DFT results

| Formula | Symmetry | System | Functional | Volume [Å³/atom] | measured |
|---|---|---|---|---|---|
| ZnPbSe2 | P4mm | - | MACE-MPA-0 (machine-learned potential) | 29.2 | - |
| Mo-Ir compound MoIr | R-3m, #166 | - | SevenNet-0 (machine-learned potential) | 15.1 | MoIr (Pmma): volume = 14.64 Å³/atom (diffraction) |
| PbGe3Se8 | Cmmm | - | PET-OMat-S (machine-learned potential) | 26.3 | - |
| barium ferroniobate (Ba2FeNbO6) | P4/mmm, #123 | P4/mmm ordered phase, 33% dissimilar pairs | PET-OMat-S (machine-learned potential) | 14.0 | - |
| MoWSe2Te2 | P3m1, #156 | uniaxial strain ∥ [11-20]: +1.5% | rev-vdW-DF2 | 23.1 | - |
| Ru-Cu-Al compound Ru5Cu2Al7 | P4/mmm, #123 | - | PET-OMat-S (machine-learned potential) | 13.5 | - |
| Hf3Zr2N5 (hafnium zirconium nitride) | R-3m, #166 | - | PET-OMat-S (machine-learned potential) | 11.8 | - |
| ScInAlN3 | P3m1 | - | LAK | 11.0 | - |
| B4N3P | Cm, #8 | -1.5% equibiaxial strain in (001) | GFN1-xTB (tight binding) | 7.3 | - |
| Si2CO6 | C2 | -1.5% biaxial strain in the (001) plane | PET-OMat-S (machine-learned potential) | 10.5 | - |
| hexagonal gallium mononitride | - | - | DFT (PBE) | 11.8 | volume = 11.52 Å³/atom (diffraction) |
| magnesium chromate(VI) (MgCrO4) | Cmcm, #63 | - | DFT (PBE) | 12.7 | volume = 11.78 Å³/atom (diffraction) |